Computed values

Q: What does PBEsol give for Mg₂CdZnO₄ in #99?
A: The εs is 24.

Q: What does PBE give for titanium orthosilicate in #186?
A: The V/N is 21 Å^3/atom.

Task: estimate the MACE-MPA-0 (machine-learned potential) result for TiOHCl in #25 (ε_biax = +0.8% in the (001) plane).
Answer: V/N 13 Å^3/atom

Task: estimate the PBE+D3(BJ) result for InGa₃TeSe₃ in #156.
Answer: elastic stiffness constant C33 34.46 GPa and elastic stiffness constant C44 10.60 GPa

Q: What does PBEsol give for Pb₂Mn₂PAs in #99 (constrained to the Na₂Mn₂PAs lattice)?
A: The near-Fermi-level density of states (DOS, window half-width ≈ 0.2 eV) is 0.822 states/eV per atom and the largest single-site spin moment (m_max) is 2.096 Bohr magnetons.

Q: What does LDA give for Ge₃C in #115?
A: The lowest zone-center optical phonon frequency (negative if imaginary) is 67.29 cm-1.

Task: estimate the HSE06@PBE result for W3MoS8 in P-6m2 (at 8 GPa).
Answer: calculated band gap 0.9 eV
Measurements on Mo0.25W0.75S2 (alloy, P63/mmc) find an optical gap of 1.9 eV (1 layer, reflectance contrast at room temperature).

Task: estimate the PBE+U result for In₄V₂O₇ in #164.
Answer: largest single-site spin moment (m_max) 0.000 Bohr magnetons